DFT results

formula & space group & system & functional & remark & highest optical phonon frequency at Γ [cm⁻¹] & experiment \\
\hline
cubic Ag2O & Pn-3m & - & LDA & without LO-TO splitting & 600 & highest zone-centre phonon 540 cm⁻¹ (powder, 300 K, far-infrared absorption) \\
MgMnTe$_2$ & P3m1 & - & PBEsol & not the ground state; without LO-TO splitting & 248 & - \\
InAlSb2 & P3m1 & +2% uniaxial strain along [11-20], other dimensions held & r2SCAN & without LO-TO splitting & 304 & - \\
nickelous oxide & P4$_2$/mmc & -1% uniaxial strain along [100] & r2SCAN & without LO-TO splitting & 704 & unstrained NiO (R-3m): highest zone-centre phonon 398.6 cm⁻¹ (295 K, infrared reflectivity) \\
W4Mo & R-3m & -1% biaxial strain in the (0001) plane & PBEsol & without LO-TO splitting & 239 & - \\
WCo & P-6m2 & - & SevenNet-0 (machine-learned potential) & without LO-TO splitting & 221 & - \\
tantalum(IV) telluride & - & 2D sheet & LDA & without LO-TO splitting & 224 & - \\
PbSiCl$_6$ & P312 & - & PBE+D3(BJ) & without LO-TO splitting & 381 & - \\
ScCu$_2$GaO$_4$ & P-3m1 & -0.8% uniaxial strain along [0001] & PBEsol & without LO-TO splitting & 758 & - \\
fluorite-type scandium(II) hydride & Fm-3m & - & r2SCAN & without LO-TO splitting & 1228 & - \\
SiGe$_3$ & P-6m2 & +2% uniaxial strain along [1-100] & GFN1-xTB (tight binding) & without LO-TO splitting & 366 & - \\
Sr$_2$FeH$_6$ & Fm-3m & - & MACE-MPA-0 (machine-learned potential) & without LO-TO splitting & 1702 & - \\